Simulation summary

## Hg2PI [R3m], -1.2% uniaxial strain along [11-20]
PBE+D3(BJ) results
average volume per atom: 31.7 Å³/atom

## Li2AgH3 [C2/m]
SevenNet-0+D3(BJ) (machine-learned potential) results
remark: without LO-TO splitting
highest Γ-point phonon frequency: 932 cm-1

## ordered Ba0.5Sr0.5TiO3 [Amm2], ε_biax = -1% in the (010) plane
CHGNet 0.3.0+D3(BJ) (machine-learned potential) results
average volume per atom: 12.4 Å³/atom

## LiBaGaP2 [I-4m2], +2% axial strain in the [001] direction
PBEsol results
direction-averaged hole mass m_h (harmonic mean): 0.226 m0
elastic strain energy: 2.084 meV atom⁻¹
σ (uniaxial, tension positive): 1.682 GPa

## RuCu3 [Pmmm]
LDA results
density of states N(E) averaged over approximately E_F ± 0.2 eV: 0.643 states/eV per atom
average v_F: 4.304 10⁵ m/s

## ordered AlSe0.5S0.5, two-dimensional (2D) nanosheet
revPBE+D3(BJ) results
remark: doubtful
E_vac − E_CBM: 3.89 eV

## ordered In3.5Al0.5N3Sb [Pm]
PBEsol results
average volume per atom: 18.9 Å³/atom

## Ga4TeSeS2 [P3m1], -3% biaxial strain in the (0001) plane
LDA results
average volume per atom: 22.6 Å³/atom

## MgSnN2 [R3m]
HSEsol results
calculated bandgap energy: 0.64 eV
experiment: MgSnN2 (alloy, Fm-3m): band gap = 2.3 eV

## LaCoPS [P4/nmm]
PBEsol results
E_f: -1.19 eV/atom

## PtSi5C5Sn [P3m1]
PBEsol results
ρ: 5.784 g cm⁻³
⟨d_NN⟩: 1.931 Å
unit-cell parameter a: 3.164 Å
cell length c: 17.03 Å
mean bond length between the Pt site and its 4 nearest neighbours: 2.373 Å

## Zr2TiSnS8 [C2/m]
PET-MAD-S 1.6 (machine-learned potential) results
average volume per atom: 23.0 Å³/atom